Compound & Space group & Case & Theory & Remark & Result & expt. \\
\hline
ordered Al0.25Ga0.75N & P3m1 & -1.5% strain applied along the [11-20] axis & r2SCAN & - & electron effective mass m* 0.22 mₑ & - \\
Cd3MnAs2I2 & P3m1 & +2% strain applied along the [1-100] axis & MACE-MPA-0 (machine-learned potential) & - & atomic volume 34.3 A^3/atom & - \\
ordered AlP0.25As0.75 & P-43m & - & optB88-vdW & - & electron effective mass m* 0.32 mₑ & - \\
Eu2Mg7F18 & P-1 & - & PBE+U & - & total magnetic moment per atom 0.52 μB per atom & - \\
Ti3NbSi2C2 & Pmmm & at 16 GPa & PBE & - & density of states within about 0.2 eV of the Fermi energy 0.399 states/eV per atom & - \\
ordered In0.5Al0.5P & P3m1 & P3m1 ordering, 33% unlike pairs & PBEsol+SOC & doubtful: it includes the strain energy of another functional's geometry & total energy minus that of the P3m1 configuration in which 17% of pairs are unlike -1.788 meV per atom & - \\
CsRbZrF6 & P-3m1 & +1.5% strain applied along the [1-100] axis & r2SCAN & - & energy difference ΔE with respect to the unstrained lattice 0.252 meV per atom; σ (uniaxial, tension positive) 0.493 GPa & - \\
beta-GaN & - & - & PBEsol & - & Poisson's ratio (Hill) 0.264; empirically estimated Vickers hardness 15.96 GPa; longitudinal wave speed c_L in a polycrystal 7.339 km/s; transverse elastic wave velocity in the polycrystal 4.159 km/s; elastic Debye temperature θ_D 612.1 K & Knoop hardness 1830 kgf/mm² (zincblende); GaN (P63mc): Poisson's ratio 0.18 (single crystal, 298 K), transverse speed of sound 4.444 km/s (single crystal, average of measured single-crystal elastic constants), Debye temperature 600 K (298 K); GaN (wurtzite, P63mc): longitudinal speed of sound 8 km/s \\